crystal & space group & case & method & mean atomic volume [Å³/atom] & experiment \\
\hline
stannite-type Cu$_2$ZnGeSe$_4$ & - & - & PBEsol & 21.5 & volume 21.73 Å³/atom (diffraction) \\
trigonal SnZn$_2$Se$_2$Te & No. 156 & - & rev-vdW-DF2 & 26.9 & - \\
In3AlO6 & R3 & -2.4% biaxial strain in the (0001) plane & MACE-MPA-0 (machine-learned potential) & 11.6 & - \\
tetragonal IrAgRuAl$_9$ & No. 99 & - & MACE-MPA-0 (machine-learned potential) & 14.9 & - \\
monoclinic YInN$_2$ & No. 11 & - & r2SCAN & 13.7 & - \\
rhombohedral Bi$_8$S$_9$ & No. 166 & - & rVV10 & 27.9 & - \\
rhombohedral Sc$_2$InGaSe$_6$ & No. 146 & (0001) biaxial strain, ε = +1% & SevenNet-0 (machine-learned potential) & 24.8 & - \\
trigonal MnFe$_5$ & No. 164 & (0001) biaxial strain, ε = +1.5% & MACE-MPA-0 (machine-learned potential) & 11.8 & - \\